Computed values

| Compound | Space group | Case | Functional | Remark | Result | measured |
|---|---|---|---|---|---|---|
| HfCuGe | I4/mmm | - | DFT-PBEsol | - | lattice constant a 3.741 Å; length of lattice vector c 13.34 Å; volumetric mass density 11.19 g/cm^3; nearest-neighbor distance averaged over all atoms 2.582 Å; shortest interatomic distance 2.520 Å | a = 3.764 Å (single crystal, single-crystal X-ray diffraction) |
| Na2CoRuO4 | C2/m | (010) surface, 4.5 Å film | DFT-PBE | - | nearest-neighbor distance averaged over all atoms 2.031 Å; extent of the slab's atomic coordinates along the surface normal 3.489 Å; shortest interatomic distance 1.868 Å | - |
| 4H-PbI₂ | - | two-dimensional crystal, 3 monolayers | r2SCAN+D3(BJ) | - | cleaving energy 0.2 J m⁻² | - |
| LuBi₂O₄Cl | P4/mmm | neutral antisite bismuth on the lutetium sublattice, 32-atom cell, μi = μi(pure element) | PBE+D4 | doubtful: it includes the strain energy of another functional's geometry | ΔEf 6.7 eV | - |
| InAl3As4 | Amm2 | neutral In vacancy, 32-atom cell, from the pure elements | DFT-PBE | - | ΔEf 3.2 eV | - |
| ordered Hf₀.₅Zr₀.₅N | P6̄m2 | (112̄0) face, thickness t = 7.9 Å | DFT-PBE | - | surface energy per unit area 2.5 J m⁻² | - |
| TiSi | Cmmm | neutral hydrogen interstitial defect, 32-site supercell | DFT-PBEsol | - | largest displacement of a host atom 0.304 Å | - |
| AlGa2PAs2 | Imm2 | (100) surface, 8.0 Å film | DFT-r2SCAN | - | E_vac − E_VBM 5.5 eV | - |
| Co4SiGe3 | R3 | - | DFT-PBE | - | theoretical HOMO-LUMO energy gap ΔEHL 0.000 eV | - |
| ordered LuTa₀.₅Nb₀.₅O₄ | P2 | - | LAK | - | harmonic mean of the directional hole effective masses 1.815 m0 | - |
| rock-salt ZnO | Fm3̄m | (110) face, thickness t = 6.1 Å | DFT-PBE | - | electron affinity (EA) 5.2 eV | ZnO (P63mc): electron affinity = 4.3 eV |
| GaAlInP2As | Cm | - | PBE+D3(BJ) | - | harmonic mean of the directional hole effective masses 0.193 m0 | - |